First-principles data

Within DFT-LDA, monoclinic ScNa3F6(001) surface (12.2 Å thick film) is found to have a computed band gap E_g of 6.32 eV.
Within HSE06 hybrid DFT, the (100) surface of TiRhPtAu (space group I-4m2) (5.9 Å film) is found to have a computed band gap E_g of 0.00 eV.
Within DFT-LDA, AuAg3In (space group R3m) is found to have a computed band gap E_g of 0.00 eV.
A (001) film of CoNi2 (about 12 Å thick ({111} on the underlying cubic axes), with Pt for the outermost Ni) was studied in HSE06 hybrid DFT, where its computed band gap E_g equals 0.00 eV.
Within HISS, ZnAgGd2(110) surface (space group P4/mmm) (5.1 Å thick film) is found to have a computed band gap E_g of 0.00 eV.
A film with its surfaces parallel to the (100) planes of MoTa7 (film thickness ~9 Å, {110}-oriented with respect to the parent cubic axes, W in place of the outermost Mo) was studied in HSE06 hybrid DFT, where its computed band gap E_g equals 0.00 eV.
WV2(10-10) surface (space group P6_3/mmc) (12.7 Å thick film) was studied in HSE12, where its computed band gap E_g equals 0.00 eV.
The (10-10) surface of TlBr (space group P63/mmc) (11.6 Å film) was studied in sX-LDA, where its computed band gap E_g equals 2.83 eV. As measured, bulk TlBr (Pm-3m) has a band gap of 2.68 eV.
In3Se2S2(010) surface (space group C2/m) (9.6 Å thick film) was studied in DFT (PBEsol), where its computed band gap E_g equals 0.00 eV.
The (110) surface of Li2CaI4 (space group C2/m) (13.0 Å film) was studied in r2SCAN meta-GGA, where its computed band gap E_g equals 4.33 eV.
InSbSnS(11-20) surface (space group R3m) (9.5 Å thick film) was studied in r2SCAN meta-GGA, where its computed band gap E_g equals 0.94 eV.
Within HSE06 hybrid DFT, Ga2GeO5 (space group Pnnm) is found to have a computed band gap E_g of 4.41 eV.
Within HSE06 hybrid DFT, the (11-20) surface of ScCrAs2 (space group R-3m) (7.5 Å film) is found to have a computed band gap E_g of 0.00 eV.
Co2SrGeN(100) surface (space group Cmcm) (7.8 Å thick film) was studied in r2SCAN+rVV10, where its computed band gap E_g equals 0.00 eV.
Y3LaSi4 (space group Amm2) was studied in DFT (PBEsol), where its computed band gap E_g equals 0.00 eV.
Within HISS+SOC, a film with its surfaces parallel to the (100) planes of CsHSe (~10 Å thick, indexed on the ordered crystal's axes, outermost Cs replaced by Na) is found to have a computed band gap E_g of 3.82 eV.